Simulation summary

- Ni2 Sb2 Sr1 (No. 139): DFT (r2SCAN) total magnetic moment per atom 0.00 Bohr magnetons per atom
- RbErHgTe3 (Cmcm): DFT (r2SCAN) atomic volume 35.8 Å³/atom
- Ga5As3Te3 (Cm): the study of doping limits (r2SCAN, against HSE06's band edges) VBM-referenced Fermi energy at the hole-doping limit 0.45 eV, n-type doping limit below the CBM -0.13 eV, larger of the doping-limit offsets E_C − E_lim(n) and E_lim(p) − E_V 0.45 eV
- Cu3 Pd5 (No. 65): r2SCAN+rVV10 enthalpy of formation -0.07 eV/atom
- (3 0 1)-oriented Ga1 Ni4 Pt4 surface (No. 139): DFT (r2SCAN) E_vac − E_F 5.05 eV
- (1 1 0)-oriented full-Heusler Co2FeGa surface, slab: large: BEEF-vdW, on RPBE's structures BEEF-vdW hydrogen adsorption energy E_ads -0.57 eV, BEEF-vdW chlorine adsorption energy E_ads -1.65 eV, BEEF-vdW adsorption energy difference (H minus Cl) 1.08 eV
- C2 N1 Zr3 (No. 164): DFT (r2SCAN) enthalpy of formation -1.36 eV/atom
- cubic indium mononitride, start: HSE06: G₀W₀@HSE06 minimum direct energy gap E_g from HSE06-based G₀W₀ 0.67 eV, difference between the lowest direct and fundamental band gaps (E_dir − E_g) from G₀W₀ on top of HSE06 0.00 eV; vs lab value: band gap = 0.61 eV (zincblende, direct)
- Cu1 Nb36 O96 Sr5 (No. 1): DFT (r2SCAN) (remark: the magnetic order is undecided) total magnetic moment per atom 0.01 Bohr magnetons per atom
- Fe1 Hg12 Mg3 Se16 (No. 217): r2SCAN+rVV10 enthalpy of formation -0.45 eV/atom
- Mg1 Nb8 O14 (No. 55): DFT (r2SCAN) crystal density 6.05 g/cm3, energy relative to competing phases 88 meV per atom, cohesive energy E_c 6.64 eV/atom
- Po31 Tb32 Zn1 (No. 221): r2SCAN+rVV10 crystal density 9.65 g/cm3, energy relative to competing phases 54 meV per atom, density of states at the Fermi level 0.57 per eV per atom
- dinickel orthosilicate (No. 62): DFT (r2SCAN) highest magnetic moment on any atom 1.67 Bohr magnetons, magnetization 0.00 T, ferromagnetic stabilization energy relative to the lowest competing magnetic order -7 meV per magnetic atom; vs lab value: ordered moment = 2.08 μB (for Ni, 2 K, neutron powder diffraction)
- monoclinic zinc metasilicate pyroxene, technetium substitutional on silicon (Tc_Si): r2SCAN, against HSE06's band edges donor energy level below the bottom of the conduction band 2.40 eV, acceptor ionization energy ΔE_A from the valence band edge 4.43 eV, depth of the defect's deepest level from the nearer band edge 2.40 eV
- β-gallium monosulfide, cobalt interstitial (Co_i): r2SCAN+rVV10, against HSE06's band edges donor energy level below the bottom of the conduction band 1.33 eV, acceptor ionization energy ΔE_A from the valence band edge 2.03 eV, depth of the defect's deepest level from the nearer band edge 1.07 eV
- Cd2 Cu1 In1 S4 (No. 31): DFT (r2SCAN) bulk modulus B_0 66 GPa
- Ca4 Se3 (No. 221): optB86b-vdW crystal density 3.28 g/cm3, energy relative to competing phases 82 meV per atom, density of states at the Fermi level 0.06 per eV per atom
- Ba2Sb2O7 (Imma): hybrid DFT (HSE06) total magnetic moment per atom 0.00 Bohr magnetons per atom
- Ni5 Si3 (No. 193), chlorine interstitial (Cl_i): DFT (r2SCAN) interstitial chlorine binding energy -2.39 eV, volume occupied by a single inserted Cl atom 19.2 Å³, net cell magnetic moment change ΔM for one added Cl atom 0.00 Bohr magnetons
- Cu1 Fe2 O12 V3 (No. 2): r2SCAN+U enthalpy of formation -1.88 eV/atom
- Al3 Fe4 Ga1 (No. 123): DFT (r2SCAN) crystal density 6.07 g/cm3, energy relative to competing phases 5 meV per atom, cohesive energy E_c 4.25 eV/atom, density of states at the Fermi level 0.21 per eV per atom
- kesterite Cu2BeSnSe4, iron interstitial (Fe_i): the study of a defect (r2SCAN, against HSE06's band edges) E_form (mid-gap Fermi level, growth conditions favoring the defect) 2.09 eV, midgap interstitial formation energy E_form relative to the elemental phase 1.76 eV
- In2GeSe (I-42d): HSE06+D3 total magnetic moment per atom 0.00 Bohr magnetons per atom
- (0 0 1)-oriented Ge1 Mg2 N2 surface (No. 135): DFT-PBEsol specific surface energy 0.88 J/m^2